| Crystal | Symmetry | Case | Theory | Volume [Å³ per atom] | experiment |
|---|---|---|---|---|---|
| lead cadmium sulfide (Pb2CdS3) | No. 139 | +0.5% (110) biaxial strain | HSE06 | 25.2 | - |
| TiSSe | No. 7 | - | r2SCAN | 27.6 | - |
| Ga4SnSb2Te | No. 42 | - | r2SCAN | 29.4 | - |
| AuCu | Pm-3m | - | r²SCAN-L | 14.9 | AuCu (P4/mmm): volume 14.39 Å³/atom (diffraction) |
| CO2 | R-3c | at 1 GPa | PET-OMAD-S+D3(BJ) (machine-learned potential) | 13.1 | CO2 (Pa-3) at ambient pressure: volume 14.82 Å³/atom (150 K, diffraction) |
| rock-salt InAs | - | - | SevenNet-0 (machine-learned potential) | 23.8 | InAs (F-43m): volume 27.79 Å³/atom (diffraction) |
| InGaNAs | No. 6 | - | PBEsol | 18.7 | - |
| V4Fe5Ge | P4/mmm | - | PBEsol | 11.4 | - |
| Cu2CoPbSe4 | I-42m | - | r2SCAN | 23.3 | - |
| cadmium mercury zinc telluride (CdHgZn2Te4) | No. 6 | - | r2SCAN | 31.6 | - |
| SrAsH | No. 160 | -1.5% (0001) biaxial strain | vdW-DF-cx | 21.4 | - |
| copper telluride (Cu2Te) | No. 63 | +1% (010) biaxial strain | r²SCAN+D4+SOC | 19.7 | - |
| cadmium zinc sulfide (Cd4ZnS5) | No. 119 | -2.4% (001) biaxial strain | r2SCAN | 23.8 | - |
| Fe3Co4Mn3 | P3m1 | - | MACE-MPA-0 (machine-learned potential) | 10.6 | - |
| cesium palladium sulfide (Cs2PdS2) | No. 36 | -3.6% (100) biaxial strain | PET-OMat-S (machine-learned potential) | 29.1 | - |
| Ti3B2O | No. 12 | - | PBEsol | 10.5 | - |
| TaGeNi12Ga2 | No. 139 | -4.5% (001) biaxial strain | r2SCAN | 10.9 | - |
| lead bismuth oxide (PbBi2O4) | No. 12 | - | PBEsol | 18.1 | - |
| copper gold gallium selenide (Cu2AuGaSe4) | No. 121 | +2% (100) biaxial strain | r2SCAN | 22.3 | - |
| SrTl2MoWO8 | No. 160 | - | PET-OMAD-S (machine-learned potential) | 17.2 | - |
| Rb4MoS4 | P-43m | - | r2SCAN | 33.1 | - |
| zinc mercury sulfide (ZnHg4S5) | No. 156 | - | PET-OMAD-S (machine-learned potential) | 24.0 | - |
| CsRb2AsO4 | No. 121 | - | PBEsol | 21.6 | - |
| Rb2KNaCu2P2 | No. 6 | - | HSE06 | 27.3 | - |